Mn$_5$Pd (space group P-62m); TPSS; density of states within about 0.2 eV of the Fermi level 1.378 states/eV per atom
Mo2RhAl (space group P4/mmm); MACE-MPA-0 (machine-learned potential); lowest optical phonon at the zone centre (negative if imaginary) 131.6 cm⁻¹
anti-La2O3-type magnesium nitride, biaxially strained by -3% in the (11-20) plane; PBEsol; hole mass (harmonic mean over directions) 0.428 m_e; energy relative to the unstrained cell 14.04 meV/atom; mean in-plane stress, positive in tension -6.416 GPa
InLu$_2$NSc (space group P4/mmm), with the lattice vectors of Y$_2$ScInN; PBEsol; elastic constant C33 182.5 GPa; elastic constant C44 72.34 GPa; Poisson's ratio (Hill average) 0.176; longitudinal speed of sound in a polycrystal 4.468 km/s; transverse speed of sound in a polycrystal 2.802 km/s; elastic Debye temperature 337.5 K
HfMnRhFe (space group F-43m); PBEsol; volume 14.0 Å³/atom
Na3CrI6 (space group P-31c); PET-OMat-S (machine-learned potential); lowest optical phonon at the zone centre (negative if imaginary) 20.07 cm⁻¹
lutetium fluoride (space group Pm-3m); PBEsol; static permittivity 6.4; vs experimental value: LuF3 (Pnma): static permittivity = 16.11 (along c, 295 K, polarized infrared reflectance)
AuIn$_5$La (space group P4/mmm); r2SCAN; density of states within about 0.2 eV of the Fermi level 0.385 states/eV per atom; shear modulus (Hill average) 25.32 GPa; Young's modulus (Hill average) 66.72 GPa; elastic constant C11 103.6 GPa; elastic constant C12 33.48 GPa; elastic constant C13 43.31 GPa